GaPdRuZr (100) (I-4m2), 6.3 Å film by HSEsol → calculated energy band gap 0.00 eV
Mg2NiSi (P63/mmc), (11-20) surface, 10.2 Å film by r²SCAN → calculated energy band gap 0.00 eV
Cu2O3Sr (P2/m) by HSE → calculated energy band gap 0.00 eV
InGaAl3P5 (R3m) by GGA-PBEsol → calculated energy band gap 1.03 eV
low-temperature orthorhombic NaCN (Pmmn), (001) surface, 9.7 Å film by GGA-PBEsol → calculated energy band gap 4.23 eV
Br2Cl4Cs2Ru (I4/mmm) by DFT-LDA → calculated energy band gap 0.00 eV
CoPTe (010) (P21/c), 8.7 Å film by mBEEF → calculated energy band gap 0.00 eV
GaInSSe (Pmn21) by HSE → calculated energy band gap 1.90 eV
MoOsTe4W (P-1) by mBEEF → calculated energy band gap 0.41 eV
Co5W (10-10) (P-62m), 7.5 Å film by HSE → calculated energy band gap 0.00 eV
Pb4S4SeSn (010) (Cm), 8.4 Å film by r²SCAN → calculated energy band gap 1.45 eV
AlAs3In2 (010) (Imm2), 12.6 Å film by HSE06@PBE → calculated energy band gap 1.50 eV
Cu2O2S2Sr2Zn (100) (I4/mmm), 6.0 Å film by GGA-PBEsol → calculated energy band gap 0.42 eV; vs expt.: bulk Cu2O2S2Sr2Zn (I4/mmm): band gap 2.5 eV
PtPd8Sn2, (001) film, about 12 Å thick (on the ordered crystal's own axes), with Ni for the outermost Pd by HSE → calculated energy band gap 0.00 eV
Ba2SiSnZn2 (11-20) (P-6m2), 4.5 Å film by GGA-PBEsol → calculated energy band gap 0.37 eV
TaMoS3Te (P2/m), sheet, 2 layers by HSE → calculated energy band gap 0.00 eV
Cd3Hg2Se2Te3 (Cm) by revM06 → calculated energy band gap 1.90 eV
Ir3Cu2 (R-3m) by HSE → calculated energy band gap 0.00 eV
BCo3Sn (Pm-3m) by r²SCAN-L → calculated energy band gap 0.00 eV
SrZrPt2 (P4/mmm) by HISS → calculated energy band gap 0.00 eV
Au8Pd, slab cut parallel to the (110) plane, about 12 Å thick ({100} on the underlying cubic axes) by GGA-PBEsol → calculated energy band gap 0.00 eV
Ba2MnSe6Ti, slab cut parallel to the (10-10) plane, about 12 Å thick, with Te for the outermost Se by GGA-PBEsol → calculated energy band gap 0.00 eV
Cd3Se2Te (Imm2) by HLE17 → calculated energy band gap 1.24 eV
Ba2AuCu (R3m), (11-20) surface, 6.8 Å film by GGA-PBEsol → calculated energy band gap 0.00 eV